Computed values

A neutral vacancy on the Pt sublattice in Bi2SnPt2Rh in P-3m1 was studied in r2SCAN+rVV10, where its vacancy-induced change in total magnetic moment equals 0.00 μ_B.
Within r2SCAN meta-GGA, InNa5O4 in Pmmn is found to have a modulus of rigidity (G) of 24.3 GPa and an elastic modulus of 63.6 GPa.
Within GGA-PBEsol, V3Si in P4_2/n is found to have a mean atomic volume of 13.1 Å^3/atom. Experiment gives V3Si (Pm-3n) a volume of 13.30 Å³/atom (diffraction).
The (010) face of SnPbCo2W2Ta2 in Cmcm (slab: large) was studied in RPBE, where its adsorption energy of atomic hydrogen at the GGA-RPBE level equals 0.36 eV.
Within r2SCAN+rVV10, BiSn2In in Pmmn is found to have a bulk modulus K of 54 GPa.
Within HSEsol, S4O11 in P1 is found to have a calculated band gap of 4.17 eV.
Within r2SCAN meta-GGA, GaCo2Ta2As in I-42d is found to have a modulus of rigidity (G) of 109 GPa and an elastic modulus of 277 GPa.
NbAl35N36 in P3m1 was studied in r2SCAN meta-GGA, where its bulk modulus K equals 208 GPa.
Pr3CBr5 in C2/m was studied in HSE06 hybrid DFT (remark: 4f levels left out), where its calculated min. direct gap equals 2.88 eV and its calculated band gap with SOC equals 2.73 eV.
Within r2SCAN meta-GGA, HfSi2O6 in C2/c is found to have a crystallographic density Dx of 4.82 g/cc, an energy relative to competing phases of 50 meV/atom and a cohesive energy (E_coh) of 6.90 eV/atom.
Within r2SCAN+rVV10, CdK2Te in Fm-3m is found to have a mean atomic volume of 35.2 Å^3/atom.
Within r2SCAN meta-GGA, a neutral vacancy on the Fe sublattice in Al3NiFe3Mn in R-3m (Fe-rich) is found to have a formation energy of 0.67 eV.